DFT results

We ran HISS on InTeS in No. 63 (at 4.5 GPa) and found that its average volume per atom is 24.2 Å^3/atom.
When YRhH6 in No. 166 is calculated with HSE (remark: doubtful: it includes the strain energy of another functional's geometry), the ΔH_f is -0.51 eV/atom.
We ran r2SCAN-L on Pt2CuAs in No. 225 and found that its average volume per atom is 15.1 Å^3/atom.
When AlInSiS in No. 9 is calculated with PET-MAD-S 1.6 (machine-learned potential), the modulus of rigidity (Hill average) is 27.56 GPa, the Hill-averaged Young's modulus is 71.77 GPa, the max. Γ phonon freq. (computed cell) is 468.0 cm⁻¹, the E_mix (ref. Al2SiS and In2SiS, both I-42d) is -1.444 meV per atom, the polycrystalline Poisson's ratio ν (Hill average) is 0.302 and the longitudinal acoustic velocity (polycrystalline average) is 5.293 km s⁻¹.
We ran r²SCAN on ScRuCo2C in No. 123 (ε_biax = +2% in the (001) plane, all other strains zero) (remark: without LO-TO splitting) and found that its highest optical phonon frequency at Γ is 572 cm⁻¹.
When CsZnBiF6 in No. 149 (ε_biax = -1.5% in the (10-10) plane) is calculated with r2SCAN+D4, the lowest optical-branch frequency at the BZ center (negative for an imaginary mode) is -62.88 cm⁻¹, the mean high-frequency relative permittivity is 2.239 and the orientationally averaged refractive index in the long-wavelength limit is 1.496.
We ran r²SCAN on Mg3Te2S in No. 9 (at 1.5 GPa) and found that its lowest optical-branch frequency at the BZ center (negative for an imaginary mode) is 44.26 cm⁻¹, its mean high-frequency relative permittivity is 4.722 and its orientationally averaged refractive index in the long-wavelength limit is 2.173.
We ran r²SCAN on Nb3Co4Zn in R-3m (on the lattice of Cr3Co4Zn) and found that its avg. NN distance r_NN is 2.366 Å and its mean distance between the Nb site and its first-shell neighbors is 2.585 Å.
We ran AM05 on Mg2ScPd3 in No. 123 and found that its average volume per atom is 16.3 Å^3/atom.
We ran DFT-LDA on TlHCl2 in No. 166 and found that its ΔH_f is -0.84 eV/atom.
We ran r²SCAN on MgSiN2 in No. 160 and found that its lowest optical-branch frequency at the BZ center (negative for an imaginary mode) is 214.9 cm⁻¹, its κ_l,avg (300 K) is 65.79 W/m-K, its κ_L perpendicular to c at 300 K is 75.94 W/m-K, its c-axis lattice thermal conductivity at 300 K is 45.49 W/m-K and its isotropic average of the lattice thermal conductivity tensor at 300 K in the absence of isotopic disorder is 70.66 W/m-K. Experiment gives MgSiN2 (Pna21) a thermal conductivity of 21.9 W/(m K) (ceramic), a thermal conductivity of 23 W/(m K) (ceramic, 300 K) and a thermal conductivity of 23 W/(m K) (polycrystal, 300 K).
We ran HSE on CdInPSe in No. 160 and found that its max. Γ phonon freq. (computed cell) is 338.9 cm⁻¹.